{"formula": "Sb₂Te₂S", "sg": "C2/m, monoclinic", "xc": "r2SCAN+D3(BJ)", "highest Γ-point phonon frequency of the simulation cell [1/cm]": 209.1}
{"formula": "AlZnIr₂", "sg": "P4/mmm, tetragonal", "xc": "HSE06", "electronic DOS in a window of about ±0.2 eV centered on the Fermi energy [states/eV per atom]": 0.177, "Hill shear modulus [GPa]": 128.5, "Hill-averaged Young's modulus [GPa]": 327.3, "elastic stiffness coefficient c11 [GPa]": 404.2, "elastic stiffness coefficient c12 [GPa]": 162.0, "elastic stiffness coefficient c13 [GPa]": 165.7}
{"formula": "Ba₂CN₂Cl₂", "sg": "C2/m, monoclinic", "xc": "N12", "incompressibility [GPa]": 38}
{"formula": "MgBaO₂", "sg": "P3₁21, trigonal", "xc": "rSCAN", "remark": "doubtful: it includes the strain energy of another functional's geometry", "ΔEf [eV per atom]": -2.87}
{"formula": "CuLi₄KO₂Se", "sg": "P4/mmm, tetragonal", "xc": "evGW0@r2SCAN", "theoretical energy band gap [eV]": 4.07}
{"formula": "AlBN₂", "sg": "R3m, rhombohedral", "case": "at 5 GPa", "xc": "TASK", "theoretical energy band gap [eV]": 4.08}
{"formula": "ScMnNi4", "sg": "F-43m", "xc": "HSE06", "remark": "without LO-TO splitting", "top zone-centre optical mode [1/cm]": 355}
{"formula": "ThTeF₂", "sg": "Pmmn, orthorhombic", "xc": "HSE06", "lowest Γ-point phonon frequency excluding acoustic modes (imaginary reported as negative) [1/cm]": 63.62}
{"formula": "Rb₂TeO₂F₄", "sg": "I4/m, tetragonal", "case": "-2.4% uniaxial strain along [001], other dimensions held", "xc": "HSE06+BSE", "binding energy of the lowest zero-momentum exciton [eV]": 3.131, "excitation energy of the lowest-lying bright excitonic state [eV]": 2.796}
{"formula": "LuSb₂O₄Cl", "sg": "P4/mmm, tetragonal", "case": "+2.4% biaxial strain in the (100) plane", "xc": "PBEsol", "strain energy per atom [meV atom⁻¹]": 6.612, "⟨σ∥⟩ (tension positive) [GPa]": 2.852}
{"formula": "Au₂Nb", "sg": "I4/mmm, tetragonal", "xc": "BLYP", "electronic DOS in a window of about ±0.2 eV centered on the Fermi energy [states/eV per atom]": 0.917, "⟨vF⟩ [10⁵ m/s]": 3.040}
{"formula": "CuAl", "sg": "Pm-3m", "xc": "BEEF-vdW", "volume [Å³ per atom]": 13.5, "experimental value": "CuAl (C2/m): volume 14.03 Å³/atom (diffraction)"}